Simulation summary

According to MVS, PdRh8(100) surface (I4/mmm) (film 8.0 angstroms in thickness) has a near-Fermi-level density of states (DOS, window half-width ≈ 0.2 eV) of 1.785 states/eV per atom.
At the GGA-PBEsol level, Ni8Sb(110) surface (I4/mmm) (film 10.6 angstroms in thickness) shows a near-Fermi-level density of states (DOS, window half-width ≈ 0.2 eV) of 1.572 states/eV per atom, an electron spin polarization in an energy window around EF of -48.68 % and a highest spin moment of any atom of 0.371 μ_B.
At the r²SCAN level, the (110) surface of MoRh4 (I4/m) (8.5 Å film) shows a near-Fermi-level density of states (DOS, window half-width ≈ 0.2 eV) of 1.179 states/eV per atom.
According to GGA-PBEsol, L21 InPd2Sc(110) surface (film 4.6 angstroms in thickness) has a near-Fermi-level density of states (DOS, window half-width ≈ 0.2 eV) of 0.577 states/eV per atom.
According to HSE, ordered GaP0.5Sb0.5(010) surface (C2/m) (film 5.5 angstroms in thickness) (remark: doubtful) has a near-Fermi-level density of states (DOS, window half-width ≈ 0.2 eV) of 0.451 states/eV per atom.
According to r²SCAN, AlLa6Te2(10-10) surface (P-62m) (film 7.5 angstroms in thickness) has a near-Fermi-level density of states (DOS, window half-width ≈ 0.2 eV) of 1.395 states/eV per atom.
At the HSE level, Zn4PdPt(100) surface (C2/m) (film 12.2 angstroms in thickness) shows a near-Fermi-level density of states (DOS, window half-width ≈ 0.2 eV) of 0.213 states/eV per atom.
According to BEEF-vdW, Ga4NiRh2La (R-3m) has a near-Fermi-level density of states (DOS, window half-width ≈ 0.2 eV) of 0.493 states/eV per atom.
At the GGA-PBEsol level, the (010) surface of Sr3Au4Al2 (C2/m) (4.6 Å film) shows a near-Fermi-level density of states (DOS, window half-width ≈ 0.2 eV) of 0.595 states/eV per atom.
At the HSE level, SnPtRuSc(100) surface (I-4m2) (film 8.6 angstroms in thickness) shows a near-Fermi-level density of states (DOS, window half-width ≈ 0.2 eV) of 0.318 states/eV per atom.
At the r2SCAN+SOC level, USiS(100) surface (P4/nmm) (film 3.7 angstroms in thickness) shows a near-Fermi-level density of states (DOS, window half-width ≈ 0.2 eV) of 0.753 states/eV per atom, a highest spin moment of any atom of 2.368 μ_B and a magnitude of the largest atomic orbital magnetic moment of 1.430 μ_B.
As measured, AlCo2Tb2 (Immm) has an ordered moment of 8.86 μB (polycrystal, for Tb, 2 K, neutron diffraction). At the GGA-PBEsol level, AlCo2Tb2 (Immm) shows a near-Fermi-level density of states (DOS, window half-width ≈ 0.2 eV) of 3.139 states/eV per atom, an electron spin polarization in an energy window around EF of -77.26 % and a highest spin moment of any atom of 5.933 μ_B.